Simulation summary

Calculations on alpha-quartz SiO2 (P3221) (+2% biaxial strain in the (0001) plane) with PBE yield a theoretical Eg of 5.55 eV. In the lab, unstrained SiO2 (quartz, P3121) shows a band gap of 9.0 eV (approximate).
With HSE06@PBE, we obtain for NbTaLiKO6 (R3, No. 146) a theoretical Eg of 4.35 eV.
With PBE+rVV10L, we obtain for CdI2-type stannic selenide (under 8 GPa) a theoretical Eg of 0.00 eV. Measurements on SnSe2 (P-3m1) at ambient pressure find a band gap of 1.03 eV.
Calculations on ordered InP0.5Sb0.5 (P3m1, No. 156) with revTPSS yield a theoretical Eg of 0.00 eV.
With PBE, we obtain for ordered PbS0.5Se0.5 (R-3m, No. 166) a theoretical Eg of 0.40 eV. Experiment gives PbS0.5Se0.5 (alloy, Fm-3m) a band gap of 0.33 eV (300 K).
With GFN1-xTB (tight binding), we obtain for GaB4P5 (Cm, No. 8) a theoretical Eg of 1.17 eV.
With GW (G0W0 from PBE), we obtain for CsCl-type CsI (Pm-3m) a theoretical Eg of 5.49 eV. Experiment gives CsI (Pm-3m) a band gap of 6.2 eV.
Calculations on Bi2O2Se (bismuth oxyselenide) (I4/mmm, No. 139) (+3% shear, axes [100] and [001]) with r2SCAN+rVV10 yield a theoretical Eg of 0.76 eV.
With r2SCAN, we obtain for SnAg2Au3 (C2/m, No. 12) (-0.5% biaxial strain parallel to (001)) a theoretical Eg of 0.00 eV.
With PBEsol, we obtain for Zr2HfMg (Pmm2, No. 25) a theoretical Eg of 0.00 eV.
With HSE06, we obtain for AlGaN2 (P3m1) a theoretical Eg of 4.08 eV.
With LDA, we obtain for HfSiP2I2 (Pm, No. 6) (under 0.5 GPa) a theoretical Eg of 0.00 eV.
Calculations on Bi2NiRu (P-3m1, No. 164) (under biaxial strain of +1.6% in the (0001) plane, other dimensions fixed) with PBE yield a theoretical Eg of 0.00 eV.
With GW (G0W0 from LDA), we obtain for cubic strontium zirconium trioxide (Pm-3m, No. 221) a theoretical Eg of 5.08 eV.
With LDA, we obtain for 3R-tungsten(IV) sulfide (R3m, No. 160) (-3% biaxial strain parallel to (0001)) a theoretical Eg of 0.91 eV. In experiments on unstrained WS2 (3R, R3m), the optical gap is 2.07 eV.
With rev-vdW-DF2, we obtain for SnGe4STe4 (R3m) (+1.6% biaxial strain in the (0001) plane) a theoretical Eg of 0.59 eV.
Calculations on SnMg3Si2N6 (P31m, No. 157) (-1% biaxial strain parallel to (11-20)) with PBE yield a theoretical Eg of 0.38 eV.
With AM05, we obtain for AlInPAs (R3m, No. 160) (under biaxial strain of -1.5% in the (0001) plane, other dimensions fixed) a theoretical Eg of 0.80 eV.
With LDA, we obtain for Bi2Sb2P3Br3 (Cm, No. 8) a theoretical Eg of 0.00 eV.
Calculations on zinc-blende InP (F-43m) (-2.25% uniaxial strain along [110]) with HSE06@PBE yield a theoretical Eg of 1.26 eV. In the lab, unstrained InP (F-43m) shows a band gap of 1.35 eV (300 K).
Calculations on VHfCs2Br6 (P-3m1, No. 164) with BLYP yield a theoretical Eg of 0.00 eV.
With PBE+SOC, we obtain for ordered In0.5Al0.5Sb (R3m, No. 160) (under 1 GPa) (remark: doubtful: the gap is so narrow that the bands may be crossed or inverted) a theoretical Eg of 0.06 eV.
With LDA (VWN), we obtain for SnPbO2 (P4mm, No. 99) (+2% [001] uniaxial strain) a theoretical Eg of 0.66 eV.
With HSE06@PBE, we obtain for PbZrO3 (lead(II) zirconate) (Amm2, No. 38) (+2.25% shear, axes [001] and [010]) a theoretical Eg of 3.60 eV.
With PBE+D3(BJ), we obtain for In8TeS3Se4 (P3m1) (+1% uniaxial strain along [1-100]) (remark: doubtful: the gap is so narrow that the bands may be crossed or inverted) a theoretical Eg of 0.09 eV.
Calculations on SiCl3 (C2/m, No. 12) with HSE06@PBE yield a theoretical Eg of 6.11 eV.
With PBEsol, we obtain for NiCoSi4 (P4/mmm, No. 123) (-1% [001] uniaxial strain) a theoretical Eg of 0.00 eV.
With GLLB-SC, we obtain for GaAlSb2 (R3m) a theoretical Eg of 0.46 eV.
With PBEsol0, we obtain for CdHgSe2 (P-4m2) (-1% biaxial strain in the (001) plane) a theoretical Eg of 0.88 eV.
Calculations on 6H-carborundum (P6_3mc, No. 186) with PBE0@PBE yield a theoretical Eg of 3.61 eV. As measured, it has a band gap of 2.9 eV (6H, 298 K).
With PBEsol, we obtain for Zr2SrBaO6 (Fm-3m, No. 225) a theoretical Eg of 3.24 eV.
With PBE, we obtain for HfZrC2 (R-3m) (+1% biaxial strain in the (0001) plane) a theoretical Eg of 0.00 eV.